Simulation summary

With r²SCAN, we obtain for hexagonal CsCuSe (P6₃/mmc) a V/N of 28 Å^3/atom.

Calculations on tetragonal NiCo₂Al₃ (I4/mmm) with PET-OMat-S (machine-learned potential) yield a V/N of 12 Å^3/atom.

With PET-OMAD-S (machine-learned potential), we obtain for In3BN2P2 (P3m1) (-1.2% biaxial strain in the (0001) plane) a V/N of 17 Å^3/atom.

With B1WC, we obtain for trigonal Na₂BePbP₂ (P3m1) (biaxially strained by -2% in the (0001) plane) a V/N of 21 Å^3/atom.

Calculations on tetragonal EuMg₂Au₂ (I4/mmm) with MACE-MPA-0 (machine-learned potential) yield a V/N of 23 Å^3/atom.

With GGA-PBEsol, we obtain for trigonal Ta₃WTi₂C₆ (P-3m1) (uniaxially strained by +1% along [11-20]) a V/N of 11 Å^3/atom.

Calculations on monoclinic Ni₄Sn₃Sb (Cm) with WC yield a V/N of 17 Å^3/atom.

Calculations on tetragonal TiRhAgAl (I-4m2) with vdW-DF-cx yield a V/N of 15 Å^3/atom.

Calculations on HfSe3 (P21/m) (+1.5% uniaxial strain along [010]) with HSE06+D3 yield a V/N of 24 Å^3/atom.

With PBEsol+D3, we obtain for MgLa2SiS6 (R-3) a V/N of 20 Å^3/atom.

With HSE, we obtain for TaNb6WC4 (P3m1) (+0.5% biaxial strain in the (0001) plane) a V/N of 14 Å^3/atom.

Calculations on tetragonal Ta₂WGe₂ (P4/mbm) (biaxially strained by -3% in the (001) plane) with r2SCAN+SOC yield a V/N of 16 Å^3/atom.

With rigid-ion Morse (force field), we obtain for Ba2TiSnO6 (P4/mmm) a V/N of 13 Å^3/atom.

Calculations on tetragonal Ca₂Ir₄ZnSi₃ (P-4m2) with HSE yield a V/N of 17 Å^3/atom.

With PET-OMat-S (machine-learned potential), we obtain for Mn3Pt5 (P2/m) (-0.5% biaxial strain in the (001) plane) a V/N of 15 Å^3/atom.

With SG4, we obtain for monoclinic PbSn₄O₉ (C2) a V/N of 16 Å^3/atom.

With DFT-LDA, we obtain for cubic Ca₃ZnO (Pm-3m) a V/N of 21 Å^3/atom.

Calculations on B2PSb (R3m) with PET-OMAD-S (machine-learned potential) yield a V/N of 15 Å^3/atom.

Calculations on tetragonal BaPdSiGe₂ (I4mm) (biaxially strained by +2.25% in the (001) plane) with PET-OMAD-S (machine-learned potential) yield a V/N of 21 Å^3/atom.

Calculations on W2S3 (P21/m) with GFN1-xTB (tight binding) yield a V/N of 17 Å^3/atom.

With GGA-PBEsol, we obtain for rhombohedral Ta₃Cr₃Ge₂ (R32) a V/N of 14 Å^3/atom.

Calculations on W2MoAl7Co (Cm) with HISS yield a V/N of 14 Å^3/atom.

Calculations on orthorhombic Ti₂Co₃NiAl₁₀ (Amm2) (uniaxially strained by +0.8% along [010]) with GGA-PBEsol yield a V/N of 14 Å^3/atom.

Calculations on tetragonal Pt₆NiBi (P4/mmm) with PET-OMat-S (machine-learned potential) yield a V/N of 16 Å^3/atom.

Calculations on orthorhombic YInGaN₃ (Imm2) with PET-OMat-S (machine-learned potential) yield a V/N of 13 Å^3/atom.

With GGA-PBEsol, we obtain for rhombohedral Pd₃Cu₂In₂ (R-3m) (biaxially strained by -1% in the (0001) plane) a V/N of 15 Å^3/atom.

With GGA-PBEsol, we obtain for monoclinic TiMo₃Si₈ (Pm) a V/N of 14 Å^3/atom.

With GGA-PBEsol, we obtain for Ba2YAgO4 (P4/mmm) (at 5 GPa) a V/N of 19 Å^3/atom.

Calculations on orthorhombic indium monosulfide (InS) (Pnnm) (uniaxially strained by +1.5% along [001]) with HSE yield a V/N of 26 Å^3/atom. When unstrained InS (Pnnm) is measured, the volume is 23.29 Å³/atom (diffraction).

With vdW-DF2, we obtain for hexagonal NiCo₆Ge (P-6m2) (biaxially strained by -0.75% in the (0001) plane) a V/N of 12 Å^3/atom.

With CAM-B3LYP, we obtain for orthorhombic magnesium metagermanate (MgGeO₃) (Pbca) (biaxially strained by -2.25% in the (001) plane) a V/N of 11 Å^3/atom. Experimentally, unstrained MgGeO3 (C2/c) has a volume of 10.88 Å³/atom (293 K, diffraction).

With PET-MAD-S 1.6 (machine-learned potential), we obtain for TaNb3O8F4 (Pmm2) a V/N of 15 Å^3/atom.